Calculated properties

- TaW3SSe7 [Pm, monoclinic]: r2SCAN density of states N(E) averaged over approximately EF ± 0.4 eV 0.253 states/eV per atom
- Pd5SnGe [P4/mmm, tetragonal], neutral Pd vacancy (V_Pd) (11-fold site), 28-atom simulation cell: PBEsol density of states N(E) averaged over approximately EF ± 0.4 eV 0.243 states/eV per atom
- MgZn3S4 [P-43m], As substituting for S, 1 in 16: PBEsol computed largest energy gap near the Fermi level 1.500 eV, computed gap between the highest occupied and lowest unoccupied levels 0.126 eV; vs measured: Zn0.75Mg0.25S (alloy, P63mc): band gap 3.95 eV (film, 300 K, optical transmission)
- theta-Al2O3 [C2/m], Pb substituting for Al (4-fold site), 1 in 16: r2SCAN a-axis lattice constant 11.95 Å, cell length b 2.950 Å, c-axis lattice parameter 5.716 Å, average distance from the impurity site to the 4 nearest atoms 2.119 Å, lattice volume change on a per-atom basis 4.278 %
- Zr2CoPd3Ge3 [Amm2, orthorhombic]: LDA (remark: doubtful: it includes the strain energy of another functional's geometry) formation energy from the elements -0.65 eV atom⁻¹
- Cu2Si [P-62m, hexagonal], (10-10) slab, slab thickness = 21.9 Å: r2SCAN work function φ 4.74 eV
- Ta3W12Mo [C2/m, monoclinic], substitutional Bi on the W site (Bi_W) (site 5 of 6), substitution level 1/36: HSE06 density of states N(E) averaged over approximately EF ± 0.4 eV 0.299 states/eV per atom
- LuScZrO5 [Cmc21], neutral Sc vacancy, 32-atom cell, from the pure elements: SevenNet-0 (machine-learned potential) formation energy 13.47 eV
- CoOsF6 [R-3, rhombohedral], (11-20) slab, slab thickness = 13.0 Å: HISS total magnetic moment per atom 0.62 μB/atom
- Ti2Ni3PdSi2Ge2 [C2, monoclinic]: r2SCAN density of states N(E) averaged over approximately EF ± 0.4 eV 0.658 states/eV per atom, enthalpy of mixing ΔH_mix from the I4mm end members TiNi2SiGe and TiPd2SiGe 15.08 meV atom⁻¹
- NaAlSi [P4/nmm, tetragonal], (100) slab, slab thickness = 10.3 Å: PBEsol work function φ 3.62 eV
- Na2CN2 [C2/m], (100) surface, 14.2 Å film: PBEsol electron affinity (EA) 1.69 eV